Computed values

With PBEsol, we obtain for CoNiRuSi$_6$ [Imm2, orthorhombic] a formation energy of -0.48 eV/atom.
Calculations on a 2D slab of GeSe (under an in-plane biaxial strain of -3%) with PET-OMat-S (machine-learned potential) (remark: doubtful: it relaxed to a cell whose proportions differ from the given one's by over 8%) yield a lowest optical phonon at the zone centre (negative if imaginary) of 70.56 cm⁻¹.
With HSE06@PBE, we obtain for PbSe [F-43m] a calculated band gap of 1.00 eV. In experiments on PbSe (Fm-3m), the band gap is 0.27 eV (approximate).
With LDA, we obtain for SrVO$_2$Se [P4/mmm, tetragonal] (in the unit cell of SrNbO$_2$Se) a calculated band gap of 0.00 eV.
With MACE-MPA-0 (machine-learned potential), we obtain for SnAl$_4$ [I4/mmm, tetragonal] a shear modulus (Hill average) of 11.81 GPa, a Young's modulus (Hill average) of 33.20 GPa, an elastic constant C11 of 87.61 GPa, an elastic constant C12 of 44.16 GPa, an elastic constant C13 of 48.35 GPa and an elastic constant C33 of 72.32 GPa.
With r²SCAN+rVV10, we obtain for Sr$_2$GeTiO$_6$ [P$\bar{3}$m1, trigonal] a calculated smallest direct gap of 2.908 eV.
Calculations on double perovskite Ba$_2$CaTeO$_6$ (under 3 GPa pressure) with RPBE yield a calculated band gap of 3.73 eV.
With PBEsol, we obtain for Pt an elastic constant C44 of 78.12 GPa, a melting point of 1868 K, a Poisson's ratio (Hill average) of 0.394, a longitudinal speed of sound in a polycrystal of 4.186 km/s, a transverse speed of sound in a polycrystal of 1.750 km/s and an elastic Debye temperature of 238.8 K. Measurements on it find a C44 of 76.5 GPa (single crystal, 300 K), a melting point of 2045 K (freezing point, IPTS-68 scale), a Poisson's ratio of 0.39, a longitudinal speed of sound of 4080 m/s (fcc, 293 K), a transverse speed of sound of 1730 m/s (293 K) and a Debye temperature of 240 K (compiled low-temperature limit).
With PBE, we obtain for CdSn$_3$S$_4$ [R$\bar{3}$m, rhombohedral] a lattice constant a of 4.088 Å, a lattice constant c of 39.76 Å, a density of 5.166 g/cm³, a mean distance to the nearest neighbour of 2.868 Å, a shortest distance from Cd to its first shell of neighbours of 2.796 Å and a longest distance from Cd to its first shell of neighbours of 2.796 Å.
With EAM (force field), we obtain for Ru (under +1.12% shear between [0001] and [1$\bar{1}$00]) an energy relative to the unstrained cell of 1.055 meV/atom and a shear stress of 2.225 GPa.
Calculations on GaInPSb [R3m, rhombohedral] (+1.6% axial strain in the [0001] direction) with PET-MAD-S 1.6 (machine-learned potential) yield a volume of 27.4 Å³/atom.
Calculations on MgZnB$_4$C$_4$ [P2/m, monoclinic] with SevenNet-0 (machine-learned potential) (remark: without LO-TO splitting) yield a highest zone-center phonon of 1083 cm-1.
With LDA, we obtain for fluorite-type CoSi$_2$ ((110) in-plane biaxial strain of -0.8%) a lowest optical phonon at the zone centre (negative if imaginary) of 344.6 cm⁻¹.
With LAK, we obtain for Zr$_2$SiGe [Pmmm, orthorhombic] a density of states within about 0.2 eV of the Fermi level of 0.352 states/eV per atom.
With PBEsol, we obtain for PbZnSeTe [R3m, rhombohedral] a density of 7.841 g/cm³, a mean distance to the nearest neighbour of 2.839 Å, a lattice constant a of 4.132 Å, a lattice constant c of 20.59 Å and a mean distance from the Zn site to its 6 nearest neighbours of 2.786 Å.
Calculations on TiTaAl$_6$ [C2/m, monoclinic] with LDA yield a density of states within about 0.2 eV of the Fermi level of 0.308 states/eV per atom.